First-principles data

Pd4CuZn3 (I4/mmm) by r2SCAN => plasma energy 6.17 eV, root-mean-square Fermi velocity 7.99 ×10⁵ m/s, λ × ρ_0 11.3 ×10⁻¹⁶ Ω m², lowest free-carrier plasma energy 5.64 eV, max. plasma freq. 6.42 eV, product of resistivity and electron mean free path along the most favourable axis 9.88 ×10⁻¹⁶ Ω m²
BaGa2As (Cm) by r2SCAN+rVV10 => plasma energy 1.28 eV, root-mean-square Fermi velocity 4.80 ×10⁵ m/s, λ × ρ_0 150 ×10⁻¹⁶ Ω m², lowest free-carrier plasma energy 0.88 eV, max. plasma freq. 1.46 eV, product of resistivity and electron mean free path along the most favourable axis 119 ×10⁻¹⁶ Ω m²
YPd2In2 (P4/nmm) by r2SCAN => plasma energy 4.46 eV, root-mean-square Fermi velocity 5.77 ×10⁵ m/s, λ × ρ_0 14.9 ×10⁻¹⁶ Ω m², lowest free-carrier plasma energy 2.98 eV, max. plasma freq. 5.04 eV, product of resistivity and electron mean free path along the most favourable axis 11.6 ×10⁻¹⁶ Ω m²
Ca2RhB10 (Pbam) by r2SCAN => plasma energy 3.10 eV, root-mean-square Fermi velocity 4.59 ×10⁵ m/s, λ × ρ_0 26.1 ×10⁻¹⁶ Ω m², lowest free-carrier plasma energy 2.29 eV, max. plasma freq. 3.97 eV, product of resistivity and electron mean free path along the most favourable axis 17.7 ×10⁻¹⁶ Ω m²
Y2AuSi (P2_1/m) by r2SCAN => plasma energy 3.00 eV, root-mean-square Fermi velocity 3.32 ×10⁵ m/s, λ × ρ_0 19.7 ×10⁻¹⁶ Ω m², lowest free-carrier plasma energy 1.89 eV, max. plasma freq. 4.27 eV, product of resistivity and electron mean free path along the most favourable axis 10.6 ×10⁻¹⁶ Ω m²
Cu5Zn4 (I4/mmm) by r2SCAN => plasma energy 9.13 eV, root-mean-square Fermi velocity 12.3 ×10⁵ m/s, λ × ρ_0 7.43 ×10⁻¹⁶ Ω m², lowest free-carrier plasma energy 9.11 eV, max. plasma freq. 9.19 eV, product of resistivity and electron mean free path along the most favourable axis 7.42 ×10⁻¹⁶ Ω m²
VPd2Pt5 (Pbam) by r2SCAN => plasma energy 3.60 eV, root-mean-square Fermi velocity 2.81 ×10⁵ m/s, λ × ρ_0 12.5 ×10⁻¹⁶ Ω m², lowest free-carrier plasma energy 2.93 eV, max. plasma freq. 4.56 eV, product of resistivity and electron mean free path along the most favourable axis 8.83 ×10⁻¹⁶ Ω m²
Mn5Al (Cmmm) by r2SCAN => plasma energy 3.58 eV, root-mean-square Fermi velocity 3.43 ×10⁵ m/s, λ × ρ_0 14.2 ×10⁻¹⁶ Ω m², lowest free-carrier plasma energy 3.57 eV, max. plasma freq. 3.60 eV, product of resistivity and electron mean free path along the most favourable axis 13.4 ×10⁻¹⁶ Ω m²
CaLa3N (Pm-3m) by r2SCAN+rVV10 => plasma energy 4.08 eV, root-mean-square Fermi velocity 4.07 ×10⁵ m/s, λ × ρ_0 12.9 ×10⁻¹⁶ Ω m²
hexagonal FeSn by r2SCAN => plasma energy 4.89 eV, root-mean-square Fermi velocity 6.15 ×10⁵ m/s, λ × ρ_0 14.1 ×10⁻¹⁶ Ω m², lowest free-carrier plasma energy 4.50 eV, max. plasma freq. 5.57 eV, product of resistivity and electron mean free path along the most favourable axis 10.4 ×10⁻¹⁶ Ω m²; vs measured: plasma energy 1.62 eV (single crystal, in the basal plane)
Ti2Ni2Pt (P4/mbm) by r2SCAN => plasma energy 3.36 eV, root-mean-square Fermi velocity 3.14 ×10⁵ m/s, λ × ρ_0 14.8 ×10⁻¹⁶ Ω m², lowest free-carrier plasma energy 2.31 eV, max. plasma freq. 4.81 eV, product of resistivity and electron mean free path along the most favourable axis 7.88 ×10⁻¹⁶ Ω m²
NaAgSbBr6 (P312) by r2SCAN+rVV10 => plasma energy 1.06 eV, root-mean-square Fermi velocity 1.54 ×10⁵ m/s, λ × ρ_0 72.1 ×10⁻¹⁶ Ω m², lowest free-carrier plasma energy 0.96 eV, max. plasma freq. 1.24 eV, product of resistivity and electron mean free path along the most favourable axis 57.0 ×10⁻¹⁶ Ω m²
Y3NiGa10 (Pmmm) by r2SCAN => plasma energy 3.76 eV, root-mean-square Fermi velocity 6.82 ×10⁵ m/s, λ × ρ_0 24.8 ×10⁻¹⁶ Ω m², lowest free-carrier plasma energy 2.38 eV, max. plasma freq. 4.31 eV, product of resistivity and electron mean free path along the most favourable axis 18.8 ×10⁻¹⁶ Ω m²
Mn2AlO6 (P-31m) by r2SCAN+U => plasma energy 1.26 eV, root-mean-square Fermi velocity 0.88 ×10⁵ m/s, λ × ρ_0 28.8 ×10⁻¹⁶ Ω m², lowest free-carrier plasma energy 1.10 eV, max. plasma freq. 1.54 eV, product of resistivity and electron mean free path along the most favourable axis 20.0 ×10⁻¹⁶ Ω m²
Ca2Ni4ZnGa3 (P-4m2) by r2SCAN => plasma energy 4.43 eV, root-mean-square Fermi velocity 4.91 ×10⁵ m/s, λ × ρ_0 13.4 ×10⁻¹⁶ Ω m², lowest free-carrier plasma energy 3.96 eV, max. plasma freq. 4.65 eV, product of resistivity and electron mean free path along the most favourable axis 11.7 ×10⁻¹⁶ Ω m²
La5Cu2Sb (I4/mcm) by r2SCAN => plasma energy 2.17 eV, root-mean-square Fermi velocity 2.37 ×10⁵ m/s, λ × ρ_0 26.7 ×10⁻¹⁶ Ω m², lowest free-carrier plasma energy 2.15 eV, max. plasma freq. 2.22 eV, product of resistivity and electron mean free path along the most favourable axis 25.9 ×10⁻¹⁶ Ω m²
CuAg5 (P4/mmm) by r2SCAN => plasma energy 8.53 eV, root-mean-square Fermi velocity 13.2 ×10⁵ m/s, λ × ρ_0 9.24 ×10⁻¹⁶ Ω m², lowest free-carrier plasma energy 8.28 eV, max. plasma freq. 9.00 eV, product of resistivity and electron mean free path along the most favourable axis 8.84 ×10⁻¹⁶ Ω m²
BaLaN4 (C2) by r2SCAN => plasma energy 4.58 eV, root-mean-square Fermi velocity 5.01 ×10⁵ m/s, λ × ρ_0 12.2 ×10⁻¹⁶ Ω m², lowest free-carrier plasma energy 2.50 eV, max. plasma freq. 5.33 eV, product of resistivity and electron mean free path along the most favourable axis 8.89 ×10⁻¹⁶ Ω m²
RhIrZn4Si2 (P-6m2) by r2SCAN => plasma energy 5.81 eV, root-mean-square Fermi velocity 10.8 ×10⁵ m/s, λ × ρ_0 16.3 ×10⁻¹⁶ Ω m², lowest free-carrier plasma energy 2.54 eV, max. plasma freq. 6.89 eV, product of resistivity and electron mean free path along the most favourable axis 11.8 ×10⁻¹⁶ Ω m²
Y4Te7 (P-42m) by r2SCAN+rVV10 => plasma energy 3.71 eV, root-mean-square Fermi velocity 10.8 ×10⁵ m/s, λ × ρ_0 41.4 ×10⁻¹⁶ Ω m², lowest free-carrier plasma energy 0.70 eV, max. plasma freq. 4.52 eV, product of resistivity and electron mean free path along the most favourable axis 28.2 ×10⁻¹⁶ Ω m²
Pt3Ge (I4/mcm) by r2SCAN => plasma energy 1.79 eV, root-mean-square Fermi velocity 3.47 ×10⁵ m/s, λ × ρ_0 58.2 ×10⁻¹⁶ Ω m², lowest free-carrier plasma energy 1.66 eV, max. plasma freq. 1.85 eV, product of resistivity and electron mean free path along the most favourable axis 57.0 ×10⁻¹⁶ Ω m²
U4PSe3 (P2/m) by r2SCAN => plasma energy 2.29 eV, root-mean-square Fermi velocity 3.08 ×10⁵ m/s, λ × ρ_0 32.3 ×10⁻¹⁶ Ω m², lowest free-carrier plasma energy 1.12 eV, max. plasma freq. 2.70 eV, product of resistivity and electron mean free path along the most favourable axis 23.8 ×10⁻¹⁶ Ω m²
Ca3UZr2N6 (C2/m) by r2SCAN => plasma energy 2.52 eV, root-mean-square Fermi velocity 3.62 ×10⁵ m/s, λ × ρ_0 29.2 ×10⁻¹⁶ Ω m², lowest free-carrier plasma energy 2.13 eV, max. plasma freq. 3.08 eV, product of resistivity and electron mean free path along the most favourable axis 21.7 ×10⁻¹⁶ Ω m²
MgPt5Te (P4/mmm) by r2SCAN => plasma energy 2.38 eV, root-mean-square Fermi velocity 4.85 ×10⁵ m/s, λ × ρ_0 45.2 ×10⁻¹⁶ Ω m², lowest free-carrier plasma energy 2.20 eV, max. plasma freq. 2.47 eV, product of resistivity and electron mean free path along the most favourable axis 40.4 ×10⁻¹⁶ Ω m²
Sr2FePtO6 (P2_1/c) by r2SCAN+U => plasma energy 1.86 eV, root-mean-square Fermi velocity 2.27 ×10⁵ m/s, λ × ρ_0 33.8 ×10⁻¹⁶ Ω m², lowest free-carrier plasma energy 1.78 eV, max. plasma freq. 1.91 eV, product of resistivity and electron mean free path along the most favourable axis 31.9 ×10⁻¹⁶ Ω m²
La2Ag4Ga3Sn (P-4m2) by r2SCAN => plasma energy 4.78 eV, root-mean-square Fermi velocity 6.13 ×10⁵ m/s, λ × ρ_0 14.0 ×10⁻¹⁶ Ω m², lowest free-carrier plasma energy 4.08 eV, max. plasma freq. 5.09 eV, product of resistivity and electron mean free path along the most favourable axis 12.5 ×10⁻¹⁶ Ω m²
Ru2NbSi (P4/mmm) by r2SCAN => plasma energy 5.87 eV, root-mean-square Fermi velocity 5.27 ×10⁵ m/s, λ × ρ_0 8.65 ×10⁻¹⁶ Ω m², lowest free-carrier plasma energy 3.09 eV, max. plasma freq. 6.85 eV, product of resistivity and electron mean free path along the most favourable axis 6.57 ×10⁻¹⁶ Ω m²
Ni5Si2P3 (Pbca) by r2SCAN => plasma energy 2.52 eV, root-mean-square Fermi velocity 3.18 ×10⁵ m/s, λ × ρ_0 26.6 ×10⁻¹⁶ Ω m², lowest free-carrier plasma energy 1.68 eV, max. plasma freq. 3.29 eV, product of resistivity and electron mean free path along the most favourable axis 17.1 ×10⁻¹⁶ Ω m²
half-Heusler LiAuSb by r2SCAN => plasma energy 6.21 eV, root-mean-square Fermi velocity 8.90 ×10⁵ m/s, λ × ρ_0 11.7 ×10⁻¹⁶ Ω m²
TaNbMnRu (P4mm) by r2SCAN => plasma energy 4.05 eV, root-mean-square Fermi velocity 4.63 ×10⁵ m/s, λ × ρ_0 15.2 ×10⁻¹⁶ Ω m², lowest free-carrier plasma energy 3.11 eV, max. plasma freq. 4.44 eV, product of resistivity and electron mean free path along the most favourable axis 12.7 ×10⁻¹⁶ Ω m²
Ca2Ni3CuP4 (P-4m2) by r2SCAN => plasma energy 4.02 eV, root-mean-square Fermi velocity 5.40 ×10⁵ m/s, λ × ρ_0 17.2 ×10⁻¹⁶ Ω m², lowest free-carrier plasma energy 2.93 eV, max. plasma freq. 4.46 eV, product of resistivity and electron mean free path along the most favourable axis 13.8 ×10⁻¹⁶ Ω m²
SrCoRuAs2 (I-4m2) by r2SCAN => plasma energy 3.20 eV, root-mean-square Fermi velocity 4.30 ×10⁵ m/s, λ × ρ_0 22.3 ×10⁻¹⁶ Ω m², lowest free-carrier plasma energy 2.15 eV, max. plasma freq. 3.62 eV, product of resistivity and electron mean free path along the most favourable axis 18.4 ×10⁻¹⁶ Ω m²